Calculated properties

When YLuAl2O6 (space group I-42m) (external pressure of 20 GPa) is calculated with PBE, the theoretical band gap is 3.80 eV.
When Ge2HfTiO6 (space group P4/mmm) is calculated with HSE06, the theoretical band gap is 2.30 eV.
Measurements on Mg0.5Zn0.5O (alloy) find a band gap of 4.5 eV (film, metastable solid solution). When MgZnO2 (space group Cm) is calculated with r2SCAN+D4, the theoretical band gap is 2.21 eV.
We ran PBE on AuAgIn3 (space group C2) and found that its theoretical band gap is 0.00 eV.
Measurements on LiTaO3 (R3c) find a band gap of 4.7 eV. When LiNbO3-type lithium tantalate is calculated with PBE0@PBE, the theoretical band gap is 6.32 eV.
When Ga8N5As3 (space group P3m1) (on the lattice of Ga8N5P3) is calculated with PBE, the theoretical band gap is 0.00 eV.
We ran PBEsol on RuBC (space group P63mc) and found that its theoretical band gap is 0.00 eV.
As measured, SrO (phase not stated) has a band gap of 5.7 eV (indirect, approximate). We ran PBE0@PBE on SrO (strontium oxide) (space group P4/nmm) and found that its theoretical band gap is 5.57 eV.
We ran PBEsol0 on Ga2AlBAs4 (space group Pm) (under uniaxial strain of -1.5% in the [100] direction) and found that its theoretical band gap is 1.84 eV.
When an ultrathin sheet of GeSSe is calculated with HSEsol (remark: doubtful: the step to a band edge, which was taken from another method's bands, may not hold here), the theoretical band gap is 0.63 eV.
Experiment gives PbFCl (P4/nmm) at ambient pressure an optical gap of 4.59 eV (single crystal, transmission edge). When matlockite (PbFCl) (external pressure of 4 GPa) is calculated with PBE0, the theoretical band gap is 5.20 eV.
When BaSrZr2O6 (space group Pmm2) is calculated with rev-vdW-DF2+U, the theoretical band gap is 3.32 eV.
We ran rev-vdW-DF2 on GaB2N3 (space group P-6m2) and found that its theoretical band gap is 0.00 eV.
Experiment gives unstrained HfO2 (monoclinic, P21/c) a band gap of 5.7 eV. When t-hafnia ((001)-plane biaxial strain: -3.6%) is calculated with GW (G₀W₀@PBE), the theoretical band gap is 5.95 eV.
When Ti4Si3Ge (space group P2/m) is calculated with LAK, the theoretical band gap is 0.00 eV.
When NaBiSe2 (space group R-3m) is calculated with PBE+D3, the theoretical band gap is 1.04 eV.